| Formula | Symmetry | System | Functional | Remark | Result | observed |
|---|---|---|---|---|---|---|
| rhombohedral BaCo3NiO8 (barium cobalt nickel oxide) | R-3m, rhombohedral | Ir substitutional on Ni (Ir_Ni), 1 in 4 | r²SCAN+rVV10 | - | net spin magnetisation per cell 5 μB; highest spin magnetic moment among all atomic sites 0.653 μB | - |
| BaLa2SnO6 | P21/c | (001) surface, 13.1 Å film | HSE06 | - | surface energy σ 1.19 J m⁻² | - |
| UB2C | R-3m | N substituting for C, 1 in 6 | LDA | doubtful: it includes the strain energy of another functional's geometry | substitution energy E_sub -1.97 eV | - |
| monoclinic Zr10AlSnSb4 (zirconium aluminum tin antimonide) | C2, monoclinic | - | LDA | - | electronic density of states near the Fermi level (within about 0.4 eV) 0.760 states/eV per atom | - |
| rhombohedral potassium hexafluoroarsenate (11-20) | R-3m, rhombohedral | 15.0 Å film | r²SCAN+D3(BJ)-ATM | - | surface energy σ 0.18 J m⁻² | - |
| CuInSe2 | C2 | - | PET-MAD-S 1.6+D3(BJ) (machine-learned potential) | - | Voigt–Reuss–Hill shear modulus 15.53 GPa; Young's modulus E in the Hill approximation 39.29 GPa; Hill-averaged Poisson ratio 0.265 | CuInSe2 (I-42d): shear modulus = 21.81 GPa (polycrystal, 295 K, from pulse-echo speeds of sound), Poisson's ratio = 0.35 (polycrystal, 295 K, from pulse-echo speeds of sound); CuInSe2 (chalcopyrite, I-42d): Young's modulus = 68.8 GPa (ultrasound) |
| tetragonal In5P4As | I-4, tetragonal | - | r2SCAN | - | ΔE_f -0.37 eV per atom | - |
| LaLuO3 | C2/m | - | r²SCAN-L | - | calculated band gap E_g 3.97 eV | LaLuO3 (Pnma): optical gap = 5.6 eV (at an unstated temperature, on a single crystal) |
| triclinic Sn6Te3SeS4 | P1, triclinic | - | PBEsol | - | V/N 27.8 Å3/atom | - |
| orthorhombic Au2ZnAl2 intermetallic | Pmmn, orthorhombic | (100)-oriented surface, 10.7 Å film | r²SCAN+rVV10+SOC | - | workfunction 4.73 eV | - |
| cubic NbSi (niobium silicide) | P213, cubic | neutral vacant Nb site (Va_Nb), 32-atom cell | r2SCAN | - | electronic density of states near the Fermi level (within about 0.4 eV) 0.516 states/eV per atom | - |
| tetragonal BaSiN2 | I-42d, tetragonal | - | r²SCAN50 | - | calculated band gap E_g 6.05 eV | BaSiN2 (Cmce): optical gap = 4.1 eV (roughly, at an unstated temperature) |
| triclinic Mg4As3P5 | P1, triclinic | - | r2SCAN | - | mean As–neighbor distance (2 nearest neighbors) 2.311 Å | - |
| tetragonal Ti2RuNiSb2 (titanium ruthenium nickel antimonide) | I-42d, tetragonal | - | HISS | - | calculated lowest direct bandgap 0.903 eV | - |
| monoclinic Zn3PBrI2 | Pm, monoclinic | Cd substitutional on Zn (Cd_Zn) (site 3 of 3), 1 in 12 | HSE06 | - | calculated largest spacing between adjacent energy levels near the Fermi level 2.569 eV; calculated E_LUMO − E_HOMO 2.569 eV | - |
| GaAlAsSb | Pmm2 | (010) surface, 18.8 Å film | rVV10 | - | ionisation energy 4.75 eV | - |
| orthorhombic Hf3TaNi2 intermetallic | Fmm2, orthorhombic | - | SevenNet-l3i5 (machine-learned potential) | - | softest optical mode frequency at q = 0 (negative if unstable) 66.58 cm^-1 | - |
| hexagonal Co4PdNi intermetallic | P-6m2, hexagonal | (11-20)-oriented surface, 7.6 Å film | r2SCAN | - | surface energy σ 2.16 J m⁻² | - |
| orthorhombic barium triselenide (001) | Cmcm, orthorhombic | 8.8 Å film | LDA | - | conduction band minimum below the vacuum level 3.95 eV | - |
| trigonal RhPd intermetallic | P3m1, trigonal | (11-20)-oriented surface, 9.5 Å film | optB88-vdW | doubtful: it includes the strain energy of another functional's geometry | surface energy σ 2.18 J m⁻² | - |
| chalcopyrite cadmium germanium phosphide | I-42d, tetragonal | - | PET-MAD-S 1.6+D3(BJ) (machine-learned potential) | - | V/N 22.1 Å3/atom | volume = 22.15 Å³/atom (diffraction) |
| hexagonal Bi2Ge3O9 | P63/m, hexagonal | Ga substitutional on Ge (Ga_Ge), 1 in 6 | HSE06 | doubtful: it includes the strain energy of another functional's geometry | substitution energy E_sub 2.34 eV | - |
| tetragonal Ag12GaSn3 intermetallic | P4/mmm, tetragonal | neutral vacant Ag site (Va_Ag) (site 1 of 5), 32-atom cell, from the pure elements | PBEsol | - | energy of formation 0.83 eV | - |
| YScB4 | P6/mmm | - | TM | - | electronic density of states near the Fermi level (within about 0.4 eV) 0.312 states/eV per atom | - |
| Hf2TaTe6 | C2/m | - | LDA | - | electronic density of states near the Fermi level (within about 0.4 eV) 0.466 states/eV per atom | - |
| SrCu2O2 | I41/amd | B substituting for Cu, 12.5% B | DD-RSH-CAM | - | calculated largest spacing between adjacent energy levels near the Fermi level 2.914 eV; calculated E_LUMO − E_HOMO 2.914 eV | SrCu2O2 (I41/amd): band gap = 3.2 eV (p-type) |
| BeO | P63/m | neutral O interstitial, 36-atom cell | HSE06 | - | calculated largest spacing between adjacent energy levels near the Fermi level 7.548 eV; calculated E_LUMO − E_HOMO 7.548 eV | undoped BeO (P63mc): band gap = 10.4 eV |
| orthorhombic Sc2InN3 (scandium indium nitride) | Pmmn, orthorhombic | (010)-oriented surface, 4.5 Å film | HSEsol | - | calculated lowest direct bandgap 2.679 eV | - |
| RbMnO2 | P-1 | neutral O vacancy (site 4 of 6), 24-atom cell | HSE06 | not the ground state; doubtful: the run may have ended in a false, metastable or unconverged electronic or spin state | calculated largest spacing between adjacent energy levels near the Fermi level 1.422 eV; calculated E_LUMO − E_HOMO 1.422 eV | - |
| monoclinic W2ReS3Se3 | Cm, monoclinic | atomically thin sheet, 2 layers | rVV10 | - | electronic density of states near the Fermi level (within about 0.2 eV) 0.607 states/eV per atom | - |
| monoclinic In2Ga2AsSb3 | Pm, monoclinic | Ge substitutional on In (Ge_In) (site 2 of 2), 1 in 8 | r2SCAN | - | calculated E_LUMO − E_HOMO 0.000 eV | - |
| tetragonal Y3Zn2Ga intermetallic | P4/mmm, tetragonal | - | PET-OMAD-S (machine-learned potential) | - | V/N 21.8 Å3/atom | - |